Simulation summary

| Crystal | Space group | System | Functional | Remark | Highest-frequency Γ mode without LO–TO splitting [cm^-1] | experiment |
|---|---|---|---|---|---|---|
| cubic BN | - | at 3 GPa | r2SCAN+D3(BJ) | without LO-TO splitting | 1062 | BN (zinc blende, F-43m) at ambient pressure: highest zone-centre phonon 1055 cm⁻¹ (UV Raman) |
| BAlPSb | P3m1 | - | MACE-MPA-0 (machine-learned potential) | without LO-TO splitting | 549 | - |